Computed values

PBEsol run on zinc-blende GaP (#216), at 1.5 gigapascals finished: calculated lowest direct band-gap energy E_dir = 1.938 eV; vs experiment: GaP (F-43m) at ambient pressure: smallest direct gap = 2.78 eV (E0 end point of the alloy series)
PBE run on antifluorite Rb2S finished: calculated lowest direct band-gap energy E_dir = 2.308 eV
r²SCAN run on 3R-YCuO2 finished: calculated lowest direct band-gap energy E_dir = 2.993 eV
HSE06@PBE run on SrMg2N2 (#164), [11-20] axis strained uniaxially by -1.6% finished: calculated lowest direct band-gap energy E_dir = 2.995 eV